We ran PBE on ZrSiN2 (space group #123) and found that its density of states within about 0.2 eV of the Fermi energy is 0.414 states/eV per atom and its average band velocity magnitude at E_F is 7.125 10⁵ m/s.
We ran PBE on AuLiS (space group #70) ((100) plane strained biaxially by +2%) and found that its cell length a is 8.827 angstrom, its lattice constant b is 9.327 angstrom, its lattice parameter c is 11.53 angstrom, its density is 6.604 g/cm³, its average distance from each atom to its closest neighbor is 2.415 angstrom and its shortest Au–neighbor distance in the first coordination shell is 2.336 angstrom. As measured, AuLiS (Fddd) has a = 8.925, b = 8.969, c = 11.206 Å (153 K, diffraction, on the paper's own axes).
We ran PBE on NbGaC2 (space group #186) and found that its single-crystal elastic constant C13 is 85.61 GPa, its single-crystal elastic constant C33 is 253.4 GPa, its single-crystal elastic constant C44 is 38.09 GPa, its Poisson's ratio (Voigt–Reuss–Hill average) is 0.332, its longitudinal wave velocity of the polycrystalline aggregate is 6.399 km s⁻¹ and its polycrystalline shear wave velocity is 3.212 km s⁻¹.
When cubic perovskite lead metastannate is calculated with HSE06@PBE, the theoretical lowest direct bandgap is 4.143 eV. When PbSnO3 (Fd-3m) is measured, the band gap is 2.8 eV (powder, UV-vis diffuse reflectance).
When TiAl2Ba3O8 (space group #8) ((001) plane strained biaxially by -1%) is calculated with WC, the theoretical lowest direct bandgap is 2.276 eV.
When Ru2LaKO6 (space group #123) is calculated with PBE (remark: doubtful), the magnetic moment per atom is 0.07 μB/atom.
We ran LDA on ordered Ga0.625Al0.375S (space group #156) (lattice parameters set to Ga5Al3Se8 values) (remark: doubtful) and found that its electron effective mass is 0.23 m_e.
When ordered SnS1.5Se0.5 (space group #44) is calculated with PBEsol, the cell length a is 7.351 angstrom, the lattice constant b is 7.459 angstrom, the lattice parameter c is 10.45 angstrom, the density is 4.784 g/cm³ and the average distance from each atom to its closest neighbor is 2.592 angstrom.
When NiCo2FeB2 (space group #8) is calculated with PET-OMat-S (machine-learned potential), the lowest Γ-point phonon frequency excluding acoustic modes (imaginary reported as negative) is 125.1 cm^-1.
We ran EAM (force field) on Ti2Zr (space group #191) ((0001) plane strained biaxially by +0.5%) (remark: without LO-TO splitting) and found that its top zone-centre optical mode is 267 cm^-1.
We ran PBEsol on VHf7 (space group #187) ((0001) plane strained biaxially by -1%) (remark: doubtful) and found that its cell length a is 3.111 angstrom, its lattice parameter c is 19.58 angstrom, its density is 13.16 g/cm³, its average distance from each atom to its closest neighbor is 2.988 angstrom, its shortest V–neighbor distance in the first coordination shell is 2.807 angstrom and its maximum first-shell bond length around vanadium is 3.111 angstrom.
When CuAgLa2Si2 (space group #187) ([0001] axis strained uniaxially by +0.8%) is calculated with PBE+D3, the density of states within about 0.2 eV of the Fermi energy is 0.647 states/eV per atom, the ΔE vs. the undeformed cell is 0.446 meV/atom and the uniaxial stress (tension positive) is 0.579 GPa.
When ordered Sc0.25Al0.75N (space group #215) is calculated with r2SCAN, the electron effective mass is 0.67 m_e.
When AlB3N2As2 (space group #25) is calculated with LDA, the atomic volume is 13.0 A^3/atom.
When hexagonal-diamond germanium ([11-20] axis strained uniaxially by +1.6%) is calculated with GFN1-xTB (tight binding), the lowest Γ-point phonon frequency excluding acoustic modes (imaginary reported as negative) is 48.75 cm^-1.
We ran r2SCAN+D3(BJ) on Bi3Zn6BrCl2 (space group #157) and found that its E_f is -0.20 eV per atom.
When barium aluminum tantalate (space group #225) is calculated with RPBE, the atomic volume is 13.4 A^3/atom.
When ordered Ga0.75Al0.25P (space group #156) is calculated with LDA, the m_h* (harmonic average over directions) is 0.281 m_e.
When Nb2BiKO6 (space group #25) is calculated with PBE, the density is 6.424 g/cm³, the average distance from each atom to its closest neighbor is 2.141 angstrom, the cell length a is 4.094 angstrom, the lattice constant b is 8.313 angstrom, the lattice parameter c is 4.025 angstrom and the average nearest-neighbor distance at the 6-coordinate Nb site is 2.049 angstrom.
When Ru2CoAl3 (space group P-3m1) is calculated with SevenNet-l3i5 (machine-learned potential), the atomic volume is 12.9 A^3/atom.
When wurtzite SiGe (space group P63mc) is calculated with RPBE, the atomic volume is 22.6 A^3/atom.
When Ni2FeMn (space group #119) ([100] axis strained uniaxially by -0.75%) is calculated with PBEsol (remark: not the ground state; doubtful: the cells may be in different spin or electronic states, so their differences needn't come from the stated change), the atomic volume is 11.2 A^3/atom.
When purple plague (gold dialuminide) (space group #225) ([111] axis strained uniaxially by +1%) is calculated with EAM (force field), the lowest Γ-point phonon frequency excluding acoustic modes (imaginary reported as negative) is 167.5 cm^-1.
When Hf3ZrO8 (space group P-4m2) is calculated with PET-MAD-S 1.6 (machine-learned potential), the atomic volume is 11.2 A^3/atom.
When scandium(III) nitride (space group #225) (lattice parameters set to InN values) is calculated with LDA, the G_H is 118.6 GPa, the aggregate Young's modulus Y (VRH) is 269.4 GPa, the single-crystal elastic constant C11 is 228.0 GPa, the single-crystal elastic constant C12 is 70.99 GPa, the single-crystal elastic constant C44 is 156.3 GPa and the Poisson's ratio (Voigt–Reuss–Hill average) is 0.136.
When InAl2P3 (space group P3m1) is calculated with PET-OMat-S (machine-learned potential), the bulk modulus B is 74 GPa.
When ZnMnMg2O4 (space group #99) is calculated with HSE06 (remark: not the ground state), the magnetic moment per atom is 0.62 μB/atom.
We ran r2SCAN on ordered Ta0.5Nb0.5N (space group #187) ([1-100] axis strained uniaxially by +2.4%) and found that its density of states within about 0.2 eV of the Fermi energy is 0.042 states/eV per atom.
We ran PBE+D3(BJ) on zinc monoselenide (space group #129) ((001) plane strained biaxially by -3%) and found that its theoretical bandgap is 1.64 eV. When unstrained ZnSe (F-43m) is measured, the band gap is 2.69 eV (direct).
We ran LDA on β-gallium mononitride (under an applied pressure of 4.5 GPa) and found that its theoretical bandgap is 2.09 eV. In experiments on GaN (zincblende, F-43m) at ambient pressure, the band gap is 3.3 eV (0 K, direct).
We ran PBEsol on Ga3AlAs4 (space group P3m1) (+1.5% biaxial strain in the (0001) plane, other dimensions held) and found that its mean biaxial stress (tension positive) is 2.492 GPa.
We ran Stillinger-Weber (force field) on Zn3SSeTe (space group #156) (remark: without LO-TO splitting) and found that its top zone-centre optical mode is 441 cm^-1.